Formula & Symmetry & Case & Theory & Remark & Theoretical band gap [eV] & measured \\
\hline
GeSb$_{2}$Te$_{4}$ & R3m & under biaxial strain of -1% in the (0001) plane & HSE06 hybrid DFT & - & 0.40 & - \\
MgZrP2 & R-3m & - & LDA (VWN) & - & 0.00 & - \\
Pb2CdSSe2 & I4mm & - & rev-vdW-DF2 & - & 0.00 & - \\
LuYO$_{3}$ & P2$_{1}$/m & lattice fixed to that of LaYO$_{3}$ & HSE06 hybrid DFT & - & 4.42 & - \\
InGa$_{2}$Al$_{3}$As$_{4}$Sb$_{2}$ & Cm & - & DFT (PBEsol) & doubtful: the gap is so narrow that the bands may be crossed or inverted & 0.11 & - \\
PbO & Pnma & at p = 2 GPa & DD-r²SCANH+SOC & - & 2.57 & PbO (phase not stated) at ambient pressure: band gap = 2.8 eV \\
Hf2AlC & R3m & - & HSE03 & - & 0.00 & - \\
Ga$_{4}$As$_{3}$P & Amm2 & - & HSE06 hybrid DFT & - & 1.28 & Ga4As3P (alloy, F-43m): band gap = 1.72 eV (film, photoluminescence) \\
KNaZn$_{2}$As$_{2}$ & P$\bar{3}$m1 & lattice fixed to that of KNaZn$_{2}$P$_{2}$ & DD-PBE0 & - & 1.26 & - \\
CdMg$_{4}$SSe$_{4}$ & I$\bar{4}$m2 & - & r2SCAN meta-GGA & - & 2.65 & - \\
In$_{5}$Sb$_{3}$S$_{3}$ & Pmm2 & - & HSE06 hybrid DFT & - & 0.35 & - \\
LuSbCl6 & C2 & - & PBEsol+D3(BJ) & - & 3.29 & - \\